DFT results

* CdI2-type silicon disulfide (space group P3̄m1), strained +4.5% in shear between [0001] and [112̄0]: DFT (LDA) calculated smallest direct gap 1.806 eV
* BaMoS4 (space group I41/a): DFT-HSE06 calculated smallest direct gap 1.960 eV
* Ag₂HgSiSe₃Te (space group Cm), (010)-plane biaxial strain: -0.75%: HSE12s calculated smallest direct gap 1.005 eV
* C₂H₇N₃O₂ (space group P1̄), at 3 GPa: rVV10 calculated smallest direct gap 3.356 eV
* B₂PAs (space group R3m), (101̄0)-plane biaxial strain: -2.4%: evGW@r2SCAN calculated smallest direct gap 3.690 eV
* TlAuS₂ (space group Cmcm): DFT-HSE06 calculated smallest direct gap 1.793 eV
* C₆H₆N₂O₄Se (space group Cc): HSE06+D3 calculated smallest direct gap 3.908 eV
* Sn2BiNbO6 (space group R3): evGW@r2SCAN calculated smallest direct gap 4.296 eV
* PtP₂ (platinum diphosphide) (space group Pa3̄), same cell size and shape as PtAs₂: DFT-PBEsol calculated smallest direct gap 1.040 eV
* MgC₄O₄ (space group I4₁/amd): DFT-HSE06 calculated smallest direct gap 5.335 eV
* ordered Ge₆.₅Si₀.₅C (space group Cm), -3% strain along [001], no Poisson relaxation: HISS (remark: doubtful: the k-points may have missed a band edge, or a crossing of bands) calculated smallest direct gap 0.158 eV
* CdTe (cadmium telluride) (space group P4₂/mnm): DFT-HSE06 calculated smallest direct gap 1.734 eV [experimental value: CdTe (zinc blende, F-43m): band gap = 1.5 eV]
* Cs₃RbK₂Bi₂ (space group P3m1): HSEsol calculated smallest direct gap 0.450 eV
* C₁₄H₂₄Si₂ (space group C2/m): HSE06+D3 calculated smallest direct gap 5.783 eV, hole mass (harmonic mean over directions) 2.968 m_e
* LaZrNO₂ (space group Imma): r2SCAN+rVV10 calculated smallest direct gap 2.277 eV [experimental value: LaZrNO2 (Pnma): band gap = 2.8 eV]
* Na₂La₂SbCl₅ (space group I4/mmm), at 1 GPa: HSE06+D3(BJ) calculated smallest direct gap 0.318 eV